Simulation summary

With DFT (PBEsol), we obtain for nickel monoxide (NiO) [Cmce] (lattice fixed to that of CuO) a DOS within ~0.4 eV of EF of 1.109 states/eV per atom, a spin polarisation near the Fermi level of -41.60 % and a maximum site-projected spin moment of 1.062 Bohr magnetons. Experimentally, unstrained NiO (rocksalt (cubic), antiferromagnetic, Fm-3m) has an ordered moment of 1.77 μB (for Ni).